Computed values

Compound & Symmetry & System & Theory & Remark & Highest optical phonon frequency at Γ [1/cm] & experiment \\
\hline
SrZnInSi2 & Imm2 & - & DFT-PBEsol & without LO-TO splitting & 331 & - \\
Cd2ZnTe3 & Cmc21 & - & DFT-r2SCAN & without LO-TO splitting & 181 & - \\
Pb4SnTe5 & R-3m & -3% (0001) biaxial strain & MACE-MPA-0 (machine-learned potential) & without LO-TO splitting & 142 & - \\
Zr2WN3 & Immm & - & DFT-r2SCAN & without LO-TO splitting & 542 & - \\
PtCu3Ag2 & P-3m1 & constrained to the NiCu3Ag2 lattice & DFT-HSE06 & without LO-TO splitting & 238 & - \\
Ga5AlN4As2 & P3m1 & - & PET-OMat-S (machine-learned potential) & without LO-TO splitting & 591 & - \\
SrCaO2 & I41/amd & -3% axial strain in the [110] direction & DFT-PBEsol & without LO-TO splitting & 358 & - \\
ZrPd2Ga & Fm-3m & - & DFT-PBEsol & without LO-TO splitting & 183 & - \\
TaRuNiAl & F-43m & - & DFT-PBEsol & without LO-TO splitting & 298 & - \\
Pb2Zn2SeSTe2 & Pm & - & DFT-PBEsol & without LO-TO splitting & 276 & - \\
MgRhAl & P-62m & - & DFT-PBEsol & without LO-TO splitting & 380 & - \\
NiCu2 & P-3m1 & +1.5% axial strain in the [11-20] direction & DFT-PBEsol & without LO-TO splitting & 265 & - \\
V2MoCr & Fm-3m & - & DFT-r2SCAN & without LO-TO splitting & 306 & - \\
Cd5S4Se & Cm & +1.5% axial strain in the [010] direction & DFT-PBEsol & without LO-TO splitting & 290 & - \\
Mg4Al & Immm & - & DFT-r2SCAN & without LO-TO splitting & 258 & - \\
Sc2HfTe4 & Cmmm & (001)-plane biaxial strain: +2%, cell clamped out of plane & SevenNet-0 (machine-learned potential) & without LO-TO splitting & 170 & - \\
MgHfIrIn & F-43m & - & DFT-PBEsol & without LO-TO splitting & 266 & - \\
Cu2CdVS2Se2 & Fmm2 & - & SevenNet-l3i5 (machine-learned potential) & without LO-TO splitting & 369 & - \\
CoPt3Al4 & R3 & at 3 GPa & DFT-r2SCAN & without LO-TO splitting & 382 & - \\
L10 FePt & P4/mmm & - & DFT-r2SCAN & without LO-TO splitting & 240 & - \\
chalcopyrite CuGaTe2 & I-42d & +2% uniaxial strain along [100] & DFT-r2SCAN & without LO-TO splitting & 203 & - \\
KLi2SeCl & I4mm & - & DFT-PBEsol & without LO-TO splitting & 415 & - \\
ZrV4W & F-43m & at 3 GPa & DFT-PBEsol & without LO-TO splitting & 363 & - \\
Cu2ZnCl4 & P-42m & constrained to the Cu2ZnBr4 lattice & PET-OMat-S (machine-learned potential) & without LO-TO splitting & 230 & - \\
ilmenite-type magnesium metasilicate & - & +3% axial strain in the [0001] direction & DFT-PBEsol & without LO-TO splitting & 755 & unstrained MgSiO3 (R-3): highest zone-centre phonon = 802 cm⁻¹ (powder, 293 K, Raman spectroscopy) \\
GaAl3N3P & Cm & (010)-plane biaxial strain: +3%, cell clamped out of plane & DFT-r2SCAN & without LO-TO splitting & 626 & - \\
Zn2SnGeO6 & R3 & - & DFT-r2SCAN & without LO-TO splitting & 665 & - \\
NiAs-type chromium monoselenide & - & - & BEEF-vdW & not the ground state; without LO-TO splitting & 236 & - \\
ZnSiAs2 & R3m & -2% biaxial strain in the (11-20) plane & DFT-PBEsol & without LO-TO splitting & 432 & - \\
CsLi2F3 & I4/mmm & - & DFT-r2SCAN & without LO-TO splitting & 436 & - \\
PN2Br5 & P1 & - & rev-vdW-DF2 & without LO-TO splitting & 2321 & - \\
BeCu2SiS4 & I-42m & +1% (100) biaxial strain & DFT-PBEsol & without LO-TO splitting & 567 & - \\